{"compound": "Bi2S3", "space_group": "#2", "system": "Ti substitutional on Bi (site 2 of 3), 1 in 12", "method": "r2SCAN+D3(BJ)", "M_tot per cell [μB]": 1, "maximum local spin moment [μB]": 0.852}
{"compound": "Bi2O2Te", "space_group": "#139", "system": "Cl substitutional on O, 1 in 10", "method": "SevenNet-0 (machine-learned potential)", "substitution energy [eV]": 2.07}
{"compound": "PuOCl", "space_group": "P4/nmm", "method": "SevenNet-0 (machine-learned potential)", "volume per atom [Å3/atom]": 18.3, "experimental value": "volume 18.22 Å³/atom (diffraction)"}
{"compound": "Ti5Ga11", "space_group": "#99", "system": "Mo substitutional on Ti (site 1 of 5), 20% Mo", "method": "HSE", "mean density of states in a window of roughly ±0.4 eV centred on E_F [states/eV per atom]": 0.303, "electron spin polarization in an energy window around E_F [%]": 2.79, "M_tot per cell [μB]": 0.927, "maximum local spin moment [μB]": 1.012}